Simulation summary

crystal & space group & case & theory & remark & result & experiment \\
\hline
marcasite FeTe2 & Pnnm & - & hybrid DFT (HSE06) & - & calculated smallest direct gap 1.447 eV & - \\
SrPbF6 & Fm-3m & - & DFT (LDA) & - & calculated smallest direct gap 3.700 eV & - \\
CaZrPbO5 & P-1 & -1.2% uniaxial strain along [100] & hybrid DFT (HSE06) & - & calculated smallest direct gap 3.164 eV & - \\
CaLa2HfO6 & R3 & - & revPBE0+SOC & - & calculated smallest direct gap 7.099 eV & - \\
chalcopyrite GaCuTe2 & - & - & r2SCAN0 & - & calculated smallest direct gap 2.317 eV & band gap = 1.18 eV (chalcopyrite) \\
ordered Hg0.25Zn0.75Te & P-43m & - & hybrid DFT (HSE06) & - & calculated smallest direct gap 1.492 eV & - \\
InSc3Cd2O8 & R-3m & -3.6% (0001) biaxial strain, out-of-plane dimension fixed & DFT (PBEsol) & - & calculated smallest direct gap 2.710 eV & - \\
BaSr3S4 & P4/mmm & - & M11-L & - & calculated smallest direct gap 2.534 eV & - \\
Bi3SbS4Br4 & P1 & (100) plane strained biaxially by +2.4% & B1WC & - & calculated smallest direct gap 2.532 eV & - \\
Mg2Ga2Se3Te2 & P-3m1 & - & HSE06+D3(BJ) & - & calculated smallest direct gap 2.181 eV; directionally averaged hole effective mass (harmonic mean) 0.421 m_0 & - \\
CuBiSeO & P4/nmm & - & M05-2X & - & calculated smallest direct gap 4.357 eV & - \\
Ga4C3 & R-3m & (0001) plane strained biaxially by +1.6% & HISS & - & calculated smallest direct gap 2.660 eV; strain energy per atom 8.506 meV/atom; average in-plane stress (tensile positive) 6.837 GPa & - \\
LuYLi6As4 & C2/m & (100) plane strained biaxially by +2% & hybrid DFT (HSE06) & - & calculated smallest direct gap 0.658 eV; strain energy per atom 6.273 meV/atom; average in-plane stress (tensile positive) 2.837 GPa & - \\
CaC2-type BaO2 & - & +1.5% [001] uniaxial strain, lateral dimensions fixed & hybrid DFT (HSE06) & - & calculated smallest direct gap 3.794 eV & - \\
Ca2GeSiN4 & I-4 & - & B3PW91 & - & calculated smallest direct gap 5.392 eV & - \\
Mg2Hg2S3Se & Pmm2 & - & hybrid DFT (HSE06) & - & calculated smallest direct gap 1.758 eV & - \\
InCdF3 & Pm-3m & on the lattice of InZnF3 & mBJ & - & calculated smallest direct gap 3.853 eV & - \\
MgCdO2 & R-3m & - & hybrid DFT (HSE06) & - & calculated smallest direct gap 3.397 eV & - \\
scheelite-type MoSrO4 & I41/a & (100) plane strained biaxially by +4.5% & vdW-DF2 & - & calculated smallest direct gap 3.730 eV & - \\
chalcopyrite MgSiP2 & - & - & DD-r2SCANH & - & calculated smallest direct gap 2.154 eV & band gap = 2.34 eV (chalcopyrite, UV-vis-NIR transmittance) \\
SnPb2MgSe4 & C2/m & - & mBEEF & - & calculated smallest direct gap 0.813 eV & - \\
Zn3Mg2S4Se & Imm2 & - & hybrid DFT (HSE06) & - & calculated smallest direct gap 3.368 eV & - \\
AlB2N3 & Imm2 & (010) plane strained biaxially by +2% & LAK & - & calculated smallest direct gap 4.579 eV & - \\
ordered PbS0.6Se0.4 & R-3m & -4.5% [0001] uniaxial strain, lateral dimensions fixed & r2SCAN+rVV10 & doubtful: the gap is so narrow that the bands may be crossed or inverted & calculated smallest direct gap 0.348 eV & - \\